{"compound": "GeSi11", "space_group": "Cm", "method": "MACE-MPA-0 (machine-learned potential)", "shear modulus (Hill average) [GPa]": 52.11, "Young's modulus (Hill average) [GPa]": 129.8}
{"compound": "Nb2SnGeO8", "space_group": "Cmm2", "method": "TPSS", "calculated band gap [eV]": 0.00}
{"compound": "cristobalite-type boron phosphate", "space_group": "I-4", "system": "uniaxially strained by -1.5% along [110]", "method": "DFT (PBE)", "remark": "without LO-TO splitting", "highest zone-center phonon frequency [cm-1]": 1087}
{"compound": "SnPt2Se6", "space_group": "P-3m1", "system": "(0001) plane strained biaxially by +3%", "method": "DFT (r2SCAN)", "density of states within about 0.2 eV of the Fermi level [states/eV per atom]": 0.126}
{"compound": "AuLi3Se2", "space_group": "Cmme", "method": "PET-OMat-S (machine-learned potential)", "volume [Å³/atom]": 26.2}
{"compound": "Ag2CuAl", "space_group": "P4/mmm", "system": "under an applied pressure of 4 GPa", "method": "DFT (PBE)", "density of states within about 0.2 eV of the Fermi level [states/eV per atom]": 0.281, "mean Fermi velocity [10⁵ m/s]": 11.05}
{"compound": "wurtzite zinc sulfide", "method": "SCAN", "volume [Å³/atom]": 19.3, "measured": "volume 19.81 Å³/atom (diffraction)"}
{"compound": "RuNb2N3", "space_group": "P-62m", "method": "DFT (r2SCAN)", "volume [Å³/atom]": 10.7}
{"compound": "orthorhombic Ag3Sn", "system": "(010) plane strained biaxially by +2.4%", "method": "rSCAN", "density of states within about 0.2 eV of the Fermi level [states/eV per atom]": 0.278}
{"compound": "Sn2Cd2SSe3", "space_group": "Pm", "system": "under an applied pressure of 2 GPa", "method": "rev-vdW-DF2", "density of states within about 0.2 eV of the Fermi level [states/eV per atom]": 0.115}
{"compound": "YPbPI2", "space_group": "P-6m2", "method": "PBE0", "calculated band gap [eV]": 1.75}
{"compound": "Mg2GaAl3O8", "space_group": "C2/m", "method": "DFT (r2SCAN)", "calculated band gap [eV]": 4.56}
{"compound": "AlGa2P2As", "space_group": "Imm2", "method": "PET-MAD-S 1.6 (machine-learned potential)", "volume [Å³/atom]": 21.1}
{"compound": "Co5Cu3", "space_group": "P-6m2", "system": "+1.2% biaxial strain in the (0001) plane", "method": "EAM (force field)", "volume [Å³/atom]": 11.6}
{"compound": "aluminum nitride", "system": "freestanding sheet, under an in-plane biaxial strain of +0.8%", "method": "DFT (PBE)", "lowest optical phonon at the zone centre (negative if imaginary) [cm⁻¹]": 413.8}
{"compound": "scheelite-type silver pertechnetate", "method": "DFT (LDA)", "volume [Å³/atom]": 12.2, "measured": "volume 13.84 Å³/atom (100 K, diffraction)"}